When melilite-type Sr2MnGe2OS6 (AFM stacking of FM (100) layers) is calculated with HSE06 hybrid DFT, the theoretical smallest direct gap is 3.459 eV and the largest spin moment on one atom is 4.421 μB. As measured, Sr2MnGe2OS6 (tetragonal, P-421m) has a band gap of 3.2 eV.
When C14H12O8S4 (P-1) is calculated with DD-r2SCANH, the theoretical smallest direct gap is 2.773 eV.
We ran QSGW on ZrS2 (P6_3mc) and found that its theoretical smallest direct gap is 2.910 eV.
We ran rev-vdW-DF2 on ZrSnPt2Se8 (P1) (+2% biaxial strain in the (001) plane) and found that its theoretical smallest direct gap is 0.761 eV.
When C14H8S2 (P2_1/c) (pressurized to 4 GPa) is calculated with GW (G0W0@PBEsol), the theoretical smallest direct gap is 3.432 eV.
When Pb3MoO6 (C2/m) (-3% (001) biaxial strain, out-of-plane dimension fixed) is calculated with WC, the theoretical smallest direct gap is 0.905 eV.
We ran r2SCAN0 on BaSrCa2Zn2N4 (Amm2) and found that its theoretical smallest direct gap is 2.292 eV.
We ran HLE16 on MgZn2O3 (P-3m1) and found that its theoretical smallest direct gap is 3.090 eV. Measurements on MgZn2O3 (alloy, P63mc) find a band gap of 3.99 eV (film, optical transmission).
When SrVAsO6 (P312) is calculated with LC-ωPBE, the theoretical smallest direct gap is 8.668 eV.
We ran HSE06 hybrid DFT on Rb2O8IBr (I-4m2) (on the lattice of Cs2O8IBr) and found that its theoretical smallest direct gap is 4.709 eV.
We ran DFT-LDA on LaClAt2 (R3m) (+3% (0001) biaxial strain, out-of-plane dimension fixed) and found that its theoretical smallest direct gap is 2.002 eV.
We ran DFT (PBEsol) on LaLuO3 (P3m1) (ε_biax = +0.8% in the (11-20) plane) and found that its theoretical smallest direct gap is 4.336 eV. When unstrained LaLuO3 (perovskite, Pnma) is measured, the optical gap is 5.6 eV.